Simulation summary

alpha-GeSe by r²SCAN+rVV10 => calculated E_g 1.00 eV [experiment: band gap = 1.0 eV (single crystal, optical absorption)]
orthorhombic TiNb2SbTe6 (Fmm2) by r²SCAN => volume 24.2 Å³/atom
orthorhombic Be3TeSe2 (Imm2), temperature: 300, grain: 20 by Boltzmann equation in PET-MAD, on a structure that the potential relaxed and DFT didn't => mean phonon thermal conductivity κ_ph at 300 K and 20 nm grain size from the Boltzmann transport equation with a machine-learned interatomic potential 6.79 W m⁻¹ K⁻¹
hexagonal SnTe(11-21) surface (P6_3mc) by r²SCAN+rVV10 => surface energy γ 0.43 J m⁻²
KNbO2F2 (Ama2), (010) surface by r²SCAN => E_vac − E_VBM 4.98 eV
trigonal BPH2(10-12) surface (P3m1) by r²SCAN+rVV10 (remark: may be polar) => surface energy γ 0.87 J m⁻²
cubic BaF2 by HSE => calculated E_g 8.76 eV [experiment: band gap = 10.59 eV (fluorite, low temperature)]
trigonal Tl2AgAl3Si3O12 (P3) by r²SCAN => calculated minimum direct band gap 3.81 eV
cubic SrCu3Sn4O12 (Im-3) by r²SCAN+U => ρ 6.88 g cm⁻³, energy above the lowest-energy combination of other phases 10 meV per atom
WAlB (Cmcm) by r²SCAN => ρ 10.64 g cm⁻³, energy above the lowest-energy combination of other phases -20 meV per atom, cohesive energy per atom 6.24 eV/atom, total DOS at the Fermi energy 0.19 per eV per atom
monoclinic Li2TiO3 (C2/c) by HSE => calculated E_g 4.14 eV
Fe4CoNi2 (R-3m), (10-14) surface by r²SCAN => workfunction 4.38 eV
RaZrO3 (Pm-3m) by r²SCAN => ρ 7.93 g cm⁻³, energy above the lowest-energy combination of other phases -53 meV per atom, cohesive energy per atom 6.65 eV/atom
AgScS2 (R-3m) by HSE => volume 19.6 Å³/atom
trigonal Y2TaC2 (P-3m1) by r²SCAN+D4 => magnetic moment 0.04 μB per atom
monoclinic RbPO3 (P2_1/c) by r²SCAN+rVV10 => modulus of rigidity 16 GPa, tensile modulus 41 GPa
rhombohedral InGeAsS (R3m) by r²SCAN => magnetic moment 0.00 μB per atom
pseudowollastonite-type SrGeO3 (C2/c) by r²SCAN, averaged at 300 K, over all directions => average effective mass of holes 4.42 m_e
tetragonal Cu2AuTaTe4 (P-42m), temperature: 300 by Boltzmann equation in r²SCAN => r2SCAN BTE lattice thermal conductivity at 300 K, averaged over x, y and z 2.77 W m⁻¹ K⁻¹, lattice thermal conductivity along the least conductive direction at 300 K (BTE, r2SCAN) 2.62 W m⁻¹ K⁻¹, max-to-min anisotropy ratio of the phonon thermal conductivity at 300 K from r²SCAN BTE calculations 1.08, average phonon linewidth-to-frequency ratio at 300 K from the Boltzmann transport equation with r2SCAN 1.99 %, wave-like tunneling fraction of the lattice thermal conductivity at 300 K from the Boltzmann transport equation with r2SCAN 1.58 %
orthorhombic ordered LiIn0.5Al0.5(201) surface (Pmma) by r²SCAN => workfunction 3.51 eV
monoclinic Sr2MgNiMn4O12 (C2/m) by r²SCAN => calculated E_g 1.83 eV
rhombohedral ThMo6Se8(11-20) surface (R-3) by r²SCAN+rVV10 => E_vac − E_VBM 5.23 eV
cubic MgNi(111) surface (Pm-3m) by r²SCAN => workfunction 3.97 eV
hexagonal ZrRhBi (P6_3mc) by r²SCAN => volume 21.9 Å³/atom